We ran vdW-DF-cx on hexagonal Gd5Si3 in P63/mcm and found that its cell length a is 8.509 angstrom and its unit-cell edge length c is 6.297 angstrom. In experiments on it, a = 8.51 Å.
When wurtzite CdSe in P63mc is calculated with DFT (PBEsol), the cell length a is 4.303 angstrom and the unit-cell edge length c is 7.021 angstrom. As measured, it has a = 4.3, c = 7.007 Å (wurtzite).
We ran HSE06 hybrid DFT on Cs2HgSn3S8 in P212121 and found that its cell length a is 7.869 angstrom, its lattice constant b is 13.431 angstrom and its unit-cell edge length c is 18.136 angstrom. When it is measured, a = 7.667, b = 12.341, c = 17.901 Å (293 K, diffraction, on the paper's own axes).
We ran rVV10 on tetragonal CeCoIn5 in P4/mmm and found that its cell length a is 4.672 angstrom and its unit-cell edge length c is 7.623 angstrom. In experiments on CeCoIn5 (P4/mmm), a = 4.62, c = 7.56 Å (powder X-ray diffraction).
When cubic NaH in Fm-3m is calculated with vdW-DF3-opt2, the cell length a is 4.789 angstrom. In experiments on NaH (Fm-3m), a = 4.881 Å (powder, 300 K).
We ran LAK on rock-salt NaBr in Fm-3m and found that its cell length a is 5.910 angstrom. As measured, NaBr (Fm-3m) has a = 5.973 Å (rock salt).
We ran HSE06 hybrid DFT on CsBi4Te6 in C2/m and found that its cell length a is 52.313 angstrom, its lattice constant b is 4.409 angstrom, its unit-cell edge length c is 14.696 angstrom and its β angle is 100.27 deg. In the lab, it shows a = 51.92, b = 4.402, c = 14.512 Å (single crystal, 293 K, single-crystal X-ray diffraction, on the paper's own axes).
When FeB-type TiSi in Pnma is calculated with BEEF-vdW, the cell length a is 6.519 angstrom, the lattice constant b is 3.640 angstrom and the unit-cell edge length c is 4.999 angstrom. As measured, it has a = 6.55, b = 3.64, c = 4.99 Å (published cell of synthetic TiSi, on the paper's own axes).
When tetragonal La3Si2 in P4/mbm is calculated with r2SCAN meta-GGA, the cell length a is 7.961 angstrom and the unit-cell edge length c is 4.468 angstrom. In the lab, it shows a = 7.87, c = 4.5 Å.
We ran r2SCAN meta-GGA on monoclinic WO2 and found that its cell length a is 5.567 angstrom, its lattice constant b is 4.913 angstrom, its unit-cell edge length c is 5.677 angstrom and its β angle is 120.75 deg. Measurements on it find a = 4.86, c = 2.77 Å (distorted rutile, rutile-type subcell of distorted structure, on the paper's own axes).
We ran optB88-vdW on gamma′-Ni3Al and found that its cell length a is 3.560 angstrom. As measured, Ni3Al (Pm-3m) has a = 3.56 Å (L12, no ternary addition).
We ran vdW-DF3-opt2 on marcasite FeTe2 in Pnnm and found that its cell length a is 5.233 angstrom, its lattice constant b is 6.225 angstrom and its unit-cell edge length c is 3.864 angstrom. Measurements on FeTe2 (Pnnm) find a = 5.26 Å (ε, oP6, on the paper's own axes).
When orthorhombic Re2P in Pnma is calculated with DFT (PBE), the cell length a is 5.566 angstrom, the lattice constant b is 2.956 angstrom and the unit-cell edge length c is 10.108 angstrom. As measured, it has a = 5.54, b = 2.939, c = 10.04 Å (diffraction, on the paper's own axes).
We ran OFR2 on tetragonal Na2ZnGe2Se6 in I4/mcm and found that its cell length a is 7.725 angstrom and its unit-cell edge length c is 18.684 angstrom. Experiment gives it a = 7.757, c = 18.734 Å (293 K, diffraction).
When orpiment (As2S3) in P21/c is calculated with BEEF-vdW, the cell length a is 4.709 angstrom, the lattice constant b is 10.773 angstrom, the unit-cell edge length c is 12.316 angstrom and the β angle is 112.17 deg. When it is measured, a = 4.22, b = 9.57, c = 11.46 Å (monoclinic layered orpiment, powder XRD, on the paper's own axes).
We ran optB88-vdW on As2O5 in P212121 and found that its cell length a is 4.701 angstrom, its lattice constant b is 8.507 angstrom and its unit-cell edge length c is 8.786 angstrom. As measured, As2O5 (P212121) has a = 4.626, b = 8.45, c = 8.646 Å (diffraction, on the paper's own axes).
When zinc-blende CuCl in F-43m is calculated with r2SCAN meta-GGA, the cell length a is 5.365 angstrom. When it is measured, a = 5.406 Å (γ, cubic, 298 K).
When orthorhombic CrAs is calculated with revTPSS, the cell length a is 5.555 angstrom, the lattice constant b is 3.590 angstrom and the unit-cell edge length c is 6.072 angstrom. Measurements on CrAs (Pnma) find a = 3.49 Å (oP8, on the paper's own axes).
When orthorhombic Ag2SO4 in Fddd is calculated with PBE0, the cell length a is 5.792 angstrom, the lattice constant b is 10.867 angstrom and the unit-cell edge length c is 12.567 angstrom. Measurements on Ag2SO4 (Fddd) find a = 5.796, b = 10.224, c = 12.667 Å (diffraction, on the paper's own axes).
We ran DFT (PBEsol) on LiYF4 in I41/a and found that its cell length a is 5.162 angstrom and its unit-cell edge length c is 10.668 angstrom. As measured, it has a = 5.175, c = 10.74 Å (scheelite type).
We ran BLYP on trigonal Rb2ZrF6 in P-3m1 and found that its cell length a is 6.330 angstrom and its unit-cell edge length c is 5.031 angstrom. Experiment gives it a = 6.16, c = 4.82 Å (diffraction).
When tetragonal YAu2 in I4/mmm is calculated with SCAN, the cell length a is 3.705 angstrom and the unit-cell edge length c is 8.950 angstrom. Measurements on it find a = 3.691, c = 8.959 Å (MoSi2 type).
We ran HSE06+D3 on gamma-CuTi-type TiAg and found that its cell length a is 2.845 angstrom and its unit-cell edge length c is 7.984 angstrom. Measurements on it find a = 2.903 Å.
We ran r²SCAN+rVV10 on alpha-BeSO4 and found that its cell length a is 4.422 angstrom and its unit-cell edge length c is 6.913 angstrom. When BeSO4 (I-4) is measured, a = 4.49, c = 6.9 Å (diffraction).